Computed values

Within PBEsol, the (0 0 1) face of NiRuSi2 [No. 4] (9.1 Å slab) is found to have an average nearest-neighbor distance ⟨d_NN⟩ of 2.354 angstrom, a film thickness measured between the outermost atomic centers of 7.540 angstrom and a minimum atomic pair distance r_min of 2.333 angstrom.

Within PBEsol, GaB3P4 [P-43m] is found to have a bulk modulus K of 139 GPa.

Within LDA, the (100) surface of TaWMo [Fmm2] (6.3 Å film) is found to have an E_vac − E_F of 4.32 eV.

antiferrodistortive O3SrTi was studied in PBEsol, where its length of lattice vector a equals 5.498 angstrom, its cell parameter along the c axis equals 7.824 angstrom, its crystal density equals 5.152 g/cm³, its average nearest-neighbor distance ⟨d_NN⟩ equals 2.089 angstrom and its minimum atomic pair distance r_min equals 1.953 angstrom. Measurements on it find a = 5.511, c = 7.796 Å (diffraction). Measurements on O3SrTi (cubic, Pm-3m) find a density of 5.1 g/cm³ (298 K).